When TaPd2 (Immm) is measured, the volume is 15.36 Å³/atom (diffraction). TaPd2 (I4/mmm, #139) was studied in MACE-MPA-0 (machine-learned potential), where its volume equals 16 A^3/atom.
NaCdAs (F-43m) was studied in MACE-MPA-0 (machine-learned potential), where its min. optical phonon freq. at Γ (imag. as negative) equals 122.7 cm^-1.
BiP3S2Te4 (R3m, #160) was studied in rVV10 (remark: without LO-TO splitting), where its highest optical phonon frequency at Γ equals 269 cm^-1.
Within r²SCAN, GaAl3N2P2 (P3m1, #156) (+4.5% biaxial strain in the (0001) plane, other dimensions held) is found to have an E(ε) − E(0) of 46.95 meV per atom and an average in-plane stress (tensile positive) of 9.899 GPa.
In the lab, unstrained Au (P63/mmc) shows a volume of 17.77 Å³/atom (diffraction). hcp Au (P63/mmc) (+1% uniaxial strain along [11-20]) was studied in EAM (force field), where its volume equals 17 A^3/atom.
Within r²SCAN, germylsodium (P21/m, #11) is found to have a volume of 14 A^3/atom.
In the lab, SnS2 (P-3m1) shows a thermal conductivity of 3.45 W/(m K) (nanostructure, 16 nm, in the basal plane, 295 K, microfabricated thermoelectric measurement platform). Within r2SCAN+D3(BJ), 4H-tin disulfide is found to have a lattice thermal conductivity (κxx + κyy + κzz)/3 at room temperature of 10.89 W/(m·K), a lattice contribution to the thermal conductivity normal to the c axis at room temperature of 15.36 W/(m·K), a κL along the c axis at room temperature of 1.963 W/(m·K) and a directionally averaged lattice thermal conductivity at room temperature without isotope scattering of 11.14 W/(m·K).
Within PET-OMat-S (machine-learned potential), Mg2BeHg3Te6 (P3m1, #156) is found to have an E_f of -0.4 eV/atom.
Within DFT-LDA, SnPb5Te6 (P-31m) is found to have a Hill shear modulus of 22.33 GPa, a Young's modulus (Voigt–Reuss–Hill average) of 57.70 GPa, a highest zone-center phonon frequency of the computed cell of 110.8 cm^-1, a Poisson's ratio from the Hill-averaged bulk and shear moduli of 0.292, a longitudinal wave velocity of the polycrystalline aggregate of 3.043 km/s and a polycrystalline shear wave velocity of 1.649 km/s.
YCuSnSe3 (Ama2, #40) was studied in BEEF-vdW, where its me* equals 0.56 m0.
When unstrained Cu2SiS3 (Cc) is measured, the band gap is 2.56 eV (powder). monoclinic Cu2SiS3 (Cc) (+3.6% uniaxial strain along [001]) was studied in HSE, where its theoretical E_gap equals 2.2 eV.
Sc4PAsSb2 (P2/m, #10) was studied in GGA-PBEsol, where its E_f equals -1.2 eV/atom.
In experiments on MgS (Fm-3m), the volume is 17.61 Å³/atom (diffraction). Within r²SCAN, MgS (R3m) is found to have a volume of 23 A^3/atom.
Ta3NbRu4 (Imm2) was studied in r²SCAN, where its density ρ equals 13.71 g/cm³, its nearest-neighbor distance averaged over all atoms equals 2.703 Å, its a equals 6.062 Å, its unit cell dimension b equals 6.780 Å, its c lattice constant equals 6.127 Å and its mean interatomic distance between tantalum and its 14 nearest neighbouring atoms equals 2.925 Å.
Experiment gives CaWO4 (tetragonal, I41/a) a transverse speed of sound of 2.466 km/s (293 K, Hill average of measured adiabatic single-crystal elastic constants) and a Debye temperature of 348.1 K (295 K, from elastic constants, Hill average of single-crystal elastic constants). Within GGA-PBEsol, calcium tungstate (I41/amd, #141) is found to have a polycrystalline shear wave velocity of 2.253 km/s and a Debye temperature from elastic constants of 305.7 K.
Within PET-MAD-S 1.6 (machine-learned potential), ZrWSn2S8 (C2/m) is found to have a bulk modulus of 38 GPa.
YLuZnIn (I4/mmm, #139) was studied in SOGGA, where its E_f equals -0.4 eV/atom.
Within SevenNet-0 (machine-learned potential), BeZn3S4 (Amm2, #38) is found to have an E_f of -0.8 eV/atom.
Within MACE-MPA-0 (machine-learned potential), TaNiCu4 (F-43m) is found to have an E_f of 0.0 eV/atom.
Within r²SCAN, K2RuO2Cl4 (I4/mmm, #139) is found to have a density ρ of 2.763 g/cm³, a nearest-neighbor distance averaged over all atoms of 2.370 Å, an a of 7.070 Å, a c lattice constant of 8.491 Å and a mean interatomic distance between potassium and its 12 nearest neighbouring atoms of 3.373 Å.
NbV5In2 (I4/mmm, #139) was studied in HSE, where its DOS within ~0.4 eV of EF equals 0.512 states/eV per atom, its highest zone-center phonon frequency of the computed cell equals 301.8 cm^-1 and its alloy formation enthalpy from the P4/mmm parent compounds Nb3In and V3In equals 48.56 meV per atom.
Within GGA-PBEsol, Sc2Ge2Se7 (C2/m, #12) is found to have an E_f of -0.7 eV/atom.
Within WC, Ga2Al2PSb3 (Fmm2, #42) is found to have a volume of 26 A^3/atom.
Within LAK, tetragonal strontium carbide (I4/mmm, #139) (-3% biaxial strain in the (001) plane) is found to have an E(ε) − E(0) of 15.34 meV per atom and an average in-plane stress (tensile positive) of -4.331 GPa.
Sn3GeSi10 (R3m, #160) was studied in MACE-MPA-0 (machine-learned potential), where its min. optical phonon freq. at Γ (imag. as negative) equals 36.22 cm^-1.
Within MACE-MPA-0 (machine-learned potential), Pt5Cu (Cmmm, #65) is found to have a volume of 15 A^3/atom.
BGaAl3As5 (Imm2, #44) was studied in SevenNet-0 (machine-learned potential), where its Debye temperature from elastic constants equals 328.0 K.
Within HSE12s, Ba2ZnO3 (Immm, #71) (on the lattice of Sr2ZnO3) is found to have a theoretical E_gap of 1.9 eV.
Within r²SCAN, NaCuGaBO4 (I-4, #82) (remark: doubtful) is found to have a directionally averaged hole effective mass (harmonic mean) of 7.112 m0.
Within GGA-PBEsol, Na2PbCdCl6 (R3) (+0.5% uniaxial strain along [1-100]) is found to have a volume of 26 A^3/atom.
Within GGA-PBEsol, Cs2Ge2O3 (R-3m, #166) is found to have a Debye temperature from elastic constants of 244.6 K.
Within SOGGA, Pt4AuCuSn2 (Amm2, #38) (on the lattice of Ni4AuCuSn2) is found to have a DOS within ~0.2 eV of EF of 0.371 states/eV per atom.